Simulation summary

When CuMnO2 (P-1) (P = 5 GPa) is calculated with LDA+U, the magnetization M is 0.00 Bohr magnetons per atom. We ran DFT (LDA) on CoPt2NiAl4 (Pm) and found that its volume is 13.3 A^3/atom. We ran DFT (LDA) on MgO2Pb (P4mm) and found that its me* is 0.55 m₀. When a 2D slab of GaSbSeTe2 is calculated with HSE06@PBE, the computed electronic band gap is 0.59 eV. When LaBiGa2O6 (P4/mmm) is calculated with DFT-PBE, the volume is 12.0 A^3/atom. When AgAs2Sn2 (R-3m) is calculated with DFT (r2SCAN), the computed electronic band gap is 0.00 eV. We ran MACE-MPA-0+D3(BJ) (machine-learned potential) on Ge3N4O2Si (P1) (uniaxially strained by +1.6% along [010], zero transverse strain) and found that its elastic strain energy is 1.888 meV per atom and its uniaxial stress (+ tensile, − compressive) is 2.780 GPa. We ran WC on Fe2Y (P6_3/mmc) (spin polarization neglected) (remark: doubtful: it includes the strain energy of another functional's geometry) and found that its ΔE relative to the FM-initialized calculation is 137.0 meV per Fe atom. We ran DFT-PBEsol on PbS6Sr2Zr (P-3m1) (P = 4.5 GPa) and found that its cell length a is 6.557 Å, its cell length c is 5.906 Å, its density ρ is 5.029 g/cm^3, its mean nearest-neighbor separation is 2.698 Å and its mean distance d_avg of the 6 nearest atoms from the Pb site is 2.591 Å. We ran rVV10 on Al2ClN (P3m1) (P = 4 GPa) (remark: doubtful) and found that its density of electronic states g(E) within roughly 0.4 eV on either side of the Fermi level is 0.153 states/eV per atom. We ran DFT-PBE on O4TiW (P2/c) and found that its ΔHf is -2.41 eV per atom. When FeNiV6 (Pm-3) is calculated with MACE-MPA-0 (machine-learned potential), the volume is 12.3 A^3/atom. When PdSnTh (F-43m) is calculated with DFT-PBEsol, the B0 is 109 GPa. We ran DFT-PBEsol on cubic spinel Mn3O4 (Fd-3m) and found that its magnetization M is 0.41 Bohr magnetons per atom. Experimentally, Mn3O4 (spinel, I41/amd) has a saturation moment per atom of 0.2643 μB (single crystal, magnetometry). When Co2Ni5Pt (Cmmm) is calculated with DFT-PBEsol, the ΔHf is -0.01 eV per atom. When HfMg4O8Zr (C2/m) is calculated with DFT-PBEsol (remark: doubtful), the hole effective mass (harmonic mean over directions) is 1.792 m₀. When KS (P-62m) is calculated with DFT (r2SCAN), the computed electronic band gap is 1.73 eV. When Ta2O5 (Pmmn) (+1.5% biaxial strain in the (010) plane) is calculated with CHGNet 0.3.0 (machine-learned potential), the volume is 14.4 A^3/atom. In experiments on unstrained Ta2O5 (Pmmm), the volume is 12.73 Å³/atom (diffraction). When Pt3In3Sn2 (Pmm2) (+0.5% biaxial strain in the (100) plane) is calculated with DFT-PBE (remark: doubtful: the k-mesh, or the interpolation on it, may be too coarse), the volume is 23.2 A^3/atom. We ran DFT-PBEsol on Ir2PdSi4Ti (Pm) and found that its volume is 14.2 A^3/atom. We ran DFT-PBE on HfPPdZr (P2_1/m) and found that its volume is 18.1 A^3/atom. When Sn2SSe (R-3m) (-1% biaxial strain in the (11-20) plane) is calculated with PET-OMat-S (machine-learned potential), the elastic strain energy is 1.331 meV per atom and the average of the two in-plane principal stresses (tension taken as positive) is -0.841 GPa. We ran GFN1-xTB (tight binding) on CGeSi2 (R3m) (uniaxially strained by +1% along [0001], zero transverse strain) and found that its density of electronic states g(E) within roughly 0.2 eV on either side of the Fermi level is 0.125 states/eV per atom, its elastic strain energy is 1.384 meV per atom and its uniaxial stress (+ tensile, − compressive) is 2.554 GPa. We ran DFT-PBE on F3Li2Na (I4/mmm) (remark: without LO-TO splitting) and found that its ω_max(Γ) is 464 1/cm.